Within optB86b-vdW, Ca4Se3 (space group R-3m) is found to have an interlayer slip barrier per unit area of 4.91 meV/Å^2 and an energy barrier for interlayer sliding at the more resistant gap if two exist of 4.91 meV/Å^2. Within GW (G0W0 from r2SCAN), brownmillerite In2Sr2O5 (start: r²SCAN) is found to have a calculated E_gap of 2.89 eV. Pd2LaO4 (space group No. 88) (spin-paired calculation) was studied in r2SCAN, where its B_0 equals 155 GPa. manganese tungsten oxide (space group No. 13) was studied in r2SCAN+rVV10, where its maximum atomic magnetic moment μ_max equals 4.05 Bohr magnetons, its J_s equals 0.00 T and its magnetic energy difference ΔE = E_other − E_FM (lowest-energy other order) equals -25 meV per magnetic atom. Measurements on it find an ordered moment of 4.6 μB (for Mn, at a low temperature, by neutron powder diffraction, on a polycrystal). Within PBE0, Sr3Mg8Sc(PO4)8 (space group P3) (remark: the magnetic order is undecided) is found to have a net magnetization of 0.02 μB/atom. a NiSc2Si3(111) slab (space group No. 69) was studied in r2SCAN, where its E_ad (intact CH4, r2SCAN) equals -0.16 eV. BaO (space group F-43m) was studied in HSE06, where its calculated smallest direct band-gap energy E_g,dir equals 4.86 eV and its calculated band gap with SOC equals 3.51 eV. As measured, BaO (Fm-3m) has a band gap of 4.2 eV (single crystal). As measured, BaO (NaCl type, Fm-3m) has a smallest direct gap of 3.98 eV (single crystal, 2 K, direct gap at X point). Within r2SCAN, the (110) surface of L12 Pd3Au (space group Pm-3m) is found to have a surface energy γ of 1.64 J/m^2. a TaZnO3(10-1) slab (space group No. 2) was studied in r2SCAN, where its surface energy γ equals 0.62 J/m^2. InBi3S6 (space group No. 11) was studied in G0W0 from r2SCAN (with r2SCAN's spin-orbit coupling added), where its calculated smallest direct gap from G0W0 with spin-orbit coupling equals 1.87 eV and its smallest vertical gap minus band gap by single-shot GW including spin-orbit effects equals 0.12 eV. Ga2IrO6 (space group Pnnm) was studied in r2SCAN, where its V/N equals 10.7 Å3/atom. Ba5Si8O21 (space group No. 15) was studied in HSE06, where its calculated smallest direct band-gap energy E_g,dir equals 6.30 eV and its calculated band gap with SOC equals 6.30 eV. Mg on Bi's site in BiTaO4 (space group Pnna) was studied in the study of a defect (r2SCAN, against HSE06's band edges), where its ΔH_f of the defect at E_F = E_VBM + E_g/2 in its most favorable growth limit equals 1.03 eV. murdochite-type MnMg6O8 was studied in r2SCAN+U+rVV10, where its maximum atomic magnetic moment μ_max equals 2.64 Bohr magnetons, its J_s equals 0.00 T and its magnetic energy difference ΔE = E_other − E_FM (lowest-energy other order) equals -2 meV per magnetic atom. Within r2SCAN+D4, silicon monotelluride (space group No. 36) is found to have an E_exf per unit area of 15.8 meV/Å^2. Within HSE06 with spin-orbit coupling, Bi3Te2Se (space group P-3m1) is found to have a SOC-induced band gap narrowing (HSE06) of 0.00 eV. Within r2SCAN+rVV10, a ZnNiSc(011) slab (space group No. 63) (spin-paired calculation) is found to have a surface energy γ of 1.77 J/m^2. CoTi5Sb2 (space group No. 140) was studied in r2SCAN (remark: with most of the surface rearranged), where its equilibrium morphology flatness equals 1, its ⟨γ⟩_Wulff equals 1.39 J/m^2 and its formation energy at a particle size of 5 nm equals -0.281 eV per atom. Within the RPA on the rivals' mixture (on r2SCAN's orbitals), Mo5C2 (space group No. 15) is found to have an energy relative to the competing phase assemblage in the random-phase approximation of 44 meV per atom. Within r2SCAN0, Lu8Y7VO24 (space group P-3m1) (remark: the magnetic order is undecided) is found to have a net magnetization of 0.05 μB/atom. Within r2SCAN+rVV10, Bi2La5Sb2 (space group No. 64) is found to have a particle elongation (Gibbs–Wulff construction) of 1.02, an equilibrium morphology flatness of 1.11, a relative area of the most exposed facet family in the Wulff construction of 22 %, a ⟨γ⟩_Wulff of 0.889 J/m^2, a formation energy at a particle size of 5 nm of -1.006 eV per atom and a Wulff crystal sphericity of 0.96. Within r2SCAN, Nb14S5 (space group No. 62) is found to have a net magnetization of 0.00 μB/atom. Within the study of a defect (r2SCAN, against HSE06's band edges), Ag on Ti's site in Zn2Ti3O8 (space group P63mc) is found to have a ΔH_f of the defect at E_F = E_VBM + E_g/2 in its most favorable growth limit of 2.61 eV. ordered CdTe0.75S0.25 (space group No. 215) was studied in r2SCAN+rVV10, where its E_f equals -0.56 eV per atom. Within r2SCAN+rVV10, cubic dimagnesium silicide is found to have a calculated E_gap of 0.40 eV. Experiment gives it a band gap of 0.77 eV (extrapolated to 0 K). Bi_Cd in Ga4CdP4S (space group No. 160) was studied in the study of a defect in HSE06 (with r2SCAN's lattice and size correction), where its HSE06 donor charge transition level below the conduction band minimum equals 1.03 eV, its HSE06 defect acceptor level above the VBM equals 1.78 eV and its HSE06 ionization energy of the deepest defect level, measured from the nearer band edge equals 1.03 eV. Ag16Cu8PdO4(PO4)7 (space group P1) was studied in r2SCAN (remark: the magnetic order is undecided), where its maximum atomic magnetic moment μ_max equals 0.43 Bohr magnetons, its J_s equals 0.01 T and its magnetic energy difference ΔE = E_other − E_FM (lowest-energy other order) equals -21 meV per magnetic atom. Within r2SCAN+rVV10, AlKTe2 (space group No. 15) is found to have an E_f of -0.94 eV per atom. an In7SbSe20(10-1) slab (space group No. 8) was studied in r2SCAN+rVV10, where its surface energy γ equals 0.15 J/m^2. Within r2SCAN, Zn3PtSr2 (space group No. 69) is found to have a net magnetization of 0.00 μB/atom. Within r2SCANh, GaMgAg3La12Ge3S28 (space group No. 143) (spin-paired calculation) is found to have a calculated smallest direct band-gap energy E_g,dir of 2.77 eV and a mass density of 4.79 g/cm³. CuCo3Dy3 (space group No. 63) was studied in r2SCAN, where its V/N equals 18.3 Å3/atom.